Calculated properties

r2SCAN meta-GGA predicts that a neutral Sb-on-Se antisite defect (SbSe) in monoclinic La4P2SbSe (space group P2/m) (32-atom simulation cell) has a density of states within about 0.4 eV of the Fermi level of 0.271 states/eV per atom.

r2SCAN meta-GGA gives a neutral vacancy on the Au sublattice (VAu) in monoclinic AgAuS2 (space group P2_1/c) (32-atom simulation cell) a mean outward shift of the defect site's first shell of neighbours of 0.097 Å and a largest shift of a host atom of 0.753 Å.

r2SCAN meta-GGA gives Ge incorporated on the P sublattice (GeP) (next to 8 K and 3 Rb) in trigonal ordered Rb0.5K2.5P (space group P3m1) (substitution level 1/6) a lattice constant a of 5.745 Å, a lattice constant c of 10.36 Å, a mean distance from the doped site to its 11 nearest neighbours of 3.645 Å and a change in volume per atom of 3.290 %.

DFT-LDA predicts that a neutral vacancy on the C sublattice (VC) in hexagonal Al2C (space group P6_3/mmc) (54-atom cell, C-rich growth conditions) (remark: doubtful: it includes the strain energy of another functional's geometry) has a formation energy of 2.0 eV.

r2SCAN meta-GGA gives Zr incorporated on the Ca sublattice (ZrCa) in orthorhombic As4Ca2MnNi3 (space group C222) (substitution level 1/6) a density of states within about 0.4 eV of the Fermi level of 0.378 states/eV per atom, a spin polarisation near the Fermi level of 3.75 %, a net spin moment of the cell of 11.7 μB and a largest spin moment on one atom of 3.891 μB.

optB88-vdW gives cubic AlIrRhZn (110) (space group F-43m) (10.5 Å thick film) a work function of 5.0 eV.

r2SCAN meta-GGA gives the (100) surface of Pb2SeTe (space group Pmmn) (8.8 Å film) a computed band gap of 1.1 eV. In experiments on bulk PbSe0.5Te0.5 (alloy, Fm-3m), the band gap is 0.3 eV (300 K, optical gap).

HSEsol predicts that the (100) surface of Na2CdSiSe4 (space group I-4) (13.4 Å film) has a computed smallest direct gap of 2.884 eV.

GW (G0W0@r2SCAN) gives orthorhombic O3PbZr (space group Pbam) a computed widest gap near the Fermi level of 3.728 eV and a computed gap between filled and empty levels of 3.728 eV.

r2SCAN meta-GGA gives monoclinic CrNi3Pt4 (space group C2/m) a density of states within about 0.4 eV of the Fermi level of 0.966 states/eV per atom, a spin polarisation near the Fermi level of -27.76 % and a largest spin moment on one atom of 2.875 μB.

HSE06 hybrid DFT gives Ba4ZrRu3O12 (space group R-3m) a largest spin moment on one atom of 1.284 μB.

EV93 predicts that rhombohedral CuNi (space group R-3m) has a density of states within about 0.2 eV of the Fermi level of 1.077 states/eV per atom, a mean Fermi velocity of 2.771 10⁵ m/s, a spin polarisation near the Fermi level of -64.58 % and a largest spin moment on one atom of 0.467 μB.

r2SCAN meta-GGA gives Ba4LaRu3O12 (space group R-3m) (remark: not the ground state) a density of states within about 0.4 eV of the Fermi level of 0.256 states/eV per atom, a spin polarisation near the Fermi level of -89.98 % and a largest spin moment on one atom of 1.162 μB.

HSE06 hybrid DFT predicts that rhombohedral Al3Mo2V2 (space group R-3m) has a density of states within about 0.4 eV of the Fermi level of 0.477 states/eV per atom.

HSE06 hybrid DFT gives Pt substituting for Pd in PdAl2 (space group Fm-3m) (25% Pt) (remark: doubtful) a density of states within about 0.4 eV of the Fermi level of 0.281 states/eV per atom.

r2SCAN meta-GGA predicts that monoclinic GeSi13 (space group Cm) has a lattice constant a of 6.682 Å, a lattice constant b of 27.02 Å and a lattice constant c of 3.859 Å.